First-principles data

At the DFT (PBE) level, ZrMo3Fe3Si6 (space group Cmm2) (at 20 GPa) (remark: not the ground state) shows a unit-cell parameter a of 4.952 Å, a b-axis lattice constant of 8.723 Å, a unit-cell edge length c of 7.909 Å, a density of 6.952 g cm⁻³, an average nearest-neighbour interatomic distance of 2.435 Å and a shortest Fe–neighbor distance in the first coordination shell of 2.387 Å.
According to rev-vdW-DF2, BN (space group Fmm2) (+1.5% biaxial strain in the (010) plane) (remark: without LO-TO splitting) has a highest phonon wavenumber at q = 0 (without LO–TO splitting) of 1261 1/cm. When unstrained BN (hexagonal, AA' stacking, P63/mmc) is measured, the highest zone-centre phonon is 1366 cm⁻¹ (Raman spectroscopy).
According to PBE+D3(BJ), trigonal Na4PNF2 (space group P3m1) (at 9 gigapascals) has an average DOS within approximately ±0.2 eV of the Fermi level of 0.148 states/eV per atom.
At the PET-MAD-S 1.6 (machine-learned potential) level, orthorhombic NaNO2 (sodium nitrite) (space group Imm2) (sheared by +4.5% between the [001] and [100] axes) shows a lowest ω_opt(Γ) (< 0 if imaginary) of 123.4 1/cm.
At the rev-vdW-DF2 level, triclinic CrBr2 (chromium(II) bromide) (space group P-1) shows a calculated energy band gap of 0.36 eV.
At the DFT (r2SCAN) level, tetragonal ordered Hf0.2Ti0.8N (space group I4/m) (+2% uniaxial deformation along [001]) shows a unit-cell parameter a of 6.783 Å, a unit-cell edge length c of 4.401 Å, a density of 7.215 g cm⁻³, an average nearest-neighbour interatomic distance of 2.105 Å, a shortest Ti–neighbor distance in the first coordination shell of 2.091 Å and a longest Ti bond length in the first coordination shell of 2.201 Å.
According to DFT (PBEsol), trigonal LaGa2N3 (space group P-3m1) has a volume per atom of 12.0 A^3/atom.
At the PET-OMAD-S (machine-learned potential) level, orthorhombic Li5PS4Cl2 (space group Amm2) shows a volume per atom of 18.1 A^3/atom.
According to MACE-MPA-0 (machine-learned potential), rhombohedral Bi2CoAlO6 (space group R3) has a c44 of 40.26 GPa, a ν (Hill average) of 0.297, a polycrystalline longitudinal elastic wave velocity v_l of 4.285 km s⁻¹, an isotropic aggregate V_S of 2.303 km s⁻¹ and a Debye temperature from elastic wave velocities of 332.4 K.
According to DFT-LDA, Cu2In2SSe3 (space group C2) (+4.5% biaxial strain in the (100) plane, other dimensions held) has an average nearest-neighbour interatomic distance of 2.424 Å, a shortest Se–neighbor distance in the first coordination shell of 2.454 Å and a longest Se bond length in the first coordination shell of 2.664 Å.
According to PET-OMAD-S (machine-learned potential), rhombohedral ordered Ge0.2Sn0.8C (space group R3m) has a lowest ω_opt(Γ) (< 0 if imaginary) of 15.89 1/cm.
At the RPBE level, α-lithium aluminate shows a calculated energy band gap of 5.97 eV.
At the DFT (PBE) level, cubic SrAl2 (space group Fd-3m) (lattice fixed to that of SrPd2) shows an average nearest-neighbour interatomic distance of 2.967 Å and an avg. NN distance at the Al site (6 neighbors) of 2.805 Å.
According to WC, trigonal ordered HgS0.5Se0.5 (space group P3m1) (+2% uniaxial deformation along [0001]) has a calculated energy band gap of 0.00 eV.
At the DFT (PBE) level, K2PtH6 (space group Fm-3m) shows a ΔH_f of -0.41 eV per atom.
According to DFT (PBE), orthorhombic Cd3CTe (space group Pmmm) (remark: doubtful) has a b-axis lattice constant of 4.362 Å.
According to DFT (PBEsol), an atomically thin sheet of ordered WSe1.5S0.5 (both in-plane lattice constants changed by +4.8%) has a direction-averaged hole mass m_h (harmonic mean) of 1.376 m₀.
According to PET-MAD-S 1.6 (machine-learned potential), monoclinic SiC (silicon carbide) (space group Cm) has a volume per atom of 10.6 A^3/atom. Experimentally, SiC (24-layer polytype, R3m) has a volume of 10.37 Å³/atom (diffraction).
At the revPBE level, monoclinic ordered W0.5Mo0.5N (space group C2/m) (+0.5% uniaxial deformation along [010]) (remark: doubtful: the average over energy may be far from the value at the Fermi level itself, and can even change the other way) shows an average DOS within approximately ±0.4 eV of the Fermi level of 0.460 states/eV per atom.
At the r2SCAN+SOC level, tetragonal ThBi2 (space group P4/nmm) (at 2 gigapascals) shows a volume per atom of 31.3 A^3/atom. When ThBi2 (P4/nmm) at ambient pressure is measured, the volume is 31.27 Å³/atom (diffraction).
According to DFT (PBEsol), trigonal TiCr3Al2C2 (space group P3m1) (+1.2% uniaxial deformation along [11-20]) has a strain averaged over the two transverse directions of -0.255 %.
At the GW (G0W0 from PBEsol) level, Mg3ZnO4 (space group Pm-3m) (+2.25% shear strain between [001] and [110]) shows a calculated energy band gap of 4.48 eV.
According to hybrid DFT (HSE06), Hf2N2Se (space group P-3m1) has a calculated direct band gap of 2.821 eV.
At the r2SCAN+rVV10 level, a sheet of Mo3S4Se2 (remark: doubtful) shows an ionization potential of 5.67 eV.